Calculated properties

Compound, Symmetry, Case, Method, Remark, Result, expt.
MnFeIn, No. 62, -, GGA-PBEsol, without LO-TO splitting, highest Γ-point phonon frequency 255 1/cm, -
thortveitite-type manganese(II) pyrovanadate, -, "-2.4% (001) biaxial strain, out-of-plane dimension fixed", HSE, -, average nearest-neighbor distance 1.759 angstrom; minimum distance from Mn to its nearest neighbors 2.067 angstrom; maximum first-shell bond length around manganese 2.264 angstrom, -
Pb₂MgZnS₄, No. 6, -, TASK, -, m_e* 0.72 mₑ, -
SrCaY₄O₈, No. 38, "(001) biaxial strain, ε = -2.4%", DD-r²SCANH, -, calculated bandgap energy 5.56 eV, -
CN₆O, No. 62, "(001) biaxial strain, ε = +2.25%", r²SCAN+D3(BJ), -, average nearest-neighbor distance 1.180 angstrom; minimum distance from C to its nearest neighbors 1.217 angstrom; maximum first-shell bond length around carbon 1.217 angstrom; strain perpendicular to the (001) plane -1.101 %, -
Mg₂Au₂AsSb, No. 156, -, HSE, -, density of electronic states g(E) within roughly 0.2 eV on either side of the Fermi level 0.151 states/eV per atom, -
holmium monoselenide, No. 139, "uniaxial [100] strain of +3%, laterally clamped", GGA-PBEsol, doubtful, average nearest-neighbor distance 2.865 angstrom; maximum first-shell bond length around holmium 2.924 angstrom, -
magnesium dicarbide, No. 136, "(001) biaxial strain, ε = -0.8%", DD-RSH-CAM, -, photon energy at which the absorption coefficient reaches 10 μm⁻¹ 6.379 eV; spectral reflectance at 589 nm 10.74 %; refractive index at a wavelength of 589 nm 1.975; optical extinction coefficient at a wavelength of 589 nm 0.000; refractive index at a wavelength of 193 nm 2.761; optical extinction coefficient at a wavelength of 193 nm 0.158, -
C₁₄H₈N₂Se₃, No. 29, -, MS0, -, calculated bandgap energy 1.37 eV, -
Ba₂BiI, No. 123, -, GGA-PBEsol, -, lowest ω_opt(Γ) (< 0 if imaginary) 31.10 1/cm, -
Ba₂Mg₆SnSi₂, No. 8, -, r²SCAN, -, Sn-site bond length averaged over the 5 nearest neighbours 2.923 angstrom, -
Mg₂SnCdS₄, No. 12, -, LDA, -, hole effective mass m_h* harmonically averaged over directions 0.564 mₑ, -
VSi₄C₄Sn, No. 8, -, GGA-PBEsol, -, density ρ 4.588 g/cm³; average nearest-neighbor distance 1.929 angstrom; a 11.32 angstrom; unit-cell edge length b 3.142 angstrom; lattice parameter c 7.565 angstrom; cell angle beta (conventional cell) 117.4 °, -
tetragonal barium tungsten oxide, -, -, r²SCAN, -, volume 16.9 Å^3/atom, -
Li₂Lu₂Pd₂SnSi, No. 160, -, GGA-PBEsol, -, hole effective mass m_h* harmonically averaged over directions 0.243 mₑ; polycrystalline shear modulus in the Voigt-Reuss-Hill approximation 50.16 GPa; VRH-averaged elastic modulus E 129.4 GPa; elastic tensor component C11 184.0 GPa; elastic tensor component C12 70.21 GPa, -
LaAuO₃, No. 221, -, r²SCAN, -, density ρ 9.030 g/cm³; average nearest-neighbor distance 2.238 angstrom; a 4.133 angstrom; Au-site bond length averaged over the 6 nearest neighbours 2.066 angstrom, -
OsP4, C2221, -, r²SCAN, -, E_f -0.43 eV per atom, -
CrPt6Au, P4/mmm, spins ferromagnetic, GGA-PBEsol, -, total magnetic moment per atom 0.26 μ_B/atom, -
ReSTe, No. 216, "(111) biaxial strain, ε = +1%", HSE, -, calculated bandgap energy 0.43 eV, -
Ba₉Ge₄O, No. 87, "ε_[001] = +1%, uniaxial", r²SCAN, -, volume 36.4 Å^3/atom, -
MnPt2Sb, Fm-3m, -, LDA, -, density of electronic states g(E) within roughly 0.2 eV on either side of the Fermi level 0.601 states/eV per atom; Fermi-surface average of v_F 5.459 10⁵ m/s; DOS spin polarization near E_F -14.19 %; largest single-site spin moment (m_max) 3.779 μ_B, -
CoCrH₆, No. 148, -, PBEsol+DMFT, -, long-time d-shell moment in the paramagnet (maximum over sites) 3.250 μ_B; max. d-shell μ_inst 3.455 μ_B, -
TaCoPt₂Al₄, No. 123, -, GGA-PBEsol, -, E_f -0.57 eV per atom, -
LiBa₂O₆Br, No. 225, -, LDA, -, volume 12.5 Å^3/atom, -
argentic fluoride, No. 64, "+1.5% (010) biaxial strain, out-of-plane dimension fixed", LDA, -, density of electronic states g(E) within roughly 0.2 eV on either side of the Fermi level 0.555 states/eV per atom; energy difference ΔE with respect to the unstrained lattice 3.911 meV per atom; mean biaxial stress (tension positive) 3.162 GPa, -
K₃AgH₄, No. 44, -, HSE, -, m_e* 0.70 mₑ, -
CdNb2O6, C2/m, -3.6% biaxial strain in the (001) plane, PET-OMAD-S (machine-learned potential), -, energy difference ΔE with respect to the unstrained lattice 23.48 meV per atom; mean biaxial stress (tension positive) -7.720 GPa, -
MgSnSi₂O₆, No. 148, -, r²SCAN+rVV10, -, a 4.742 angstrom; lattice parameter c 38.28 angstrom; density ρ 3.945 g/cm³; average nearest-neighbor distance 1.830 angstrom, -
SrRuAl₂, No. 63, same cell size and shape as SrNiAl₂, PBEsol+DMFT, -, long-time d-shell moment in the paramagnet (maximum over sites) 0.067 μ_B; max. d-shell μ_inst 1.335 μ_B; ratio of the quasiparticle effective mass to the band mass 1.057, -
SrIr₃Ga₂, No. 191, -, GGA-PBEsol, -, elastic tensor component C44 82.29 GPa; Voigt-Reuss-Hill Poisson ratio ν_VRH 0.297; polycrystalline longitudinal elastic wave velocity v_l 4.642 km/s; polycrystalline transverse sound velocity 2.494 km/s; Θ_D (elastic) 319.5 K, -
Rb₂PuCl₆, No. 164, -, HISS, -, volume 31.3 Å^3/atom, Rb2PuCl6 (P63mc): volume = 31.11 Å³/atom (diffraction)
TaNbCo₂Al₄, No. 115, -, r²SCAN, -, density of electronic states g(E) within roughly 0.2 eV on either side of the Fermi level 0.496 states/eV per atom, -